Computed values

PBE0@PBE gives GaAlO3 (Cm) (-0.75% biaxial strain in the (001) plane) a computed E<sub>gap</sub> of 5.80 eV. Experiment gives GaAlO3 (alloy, R-3c) a band gap of 6.45 eV (film, XPS energy-loss onset).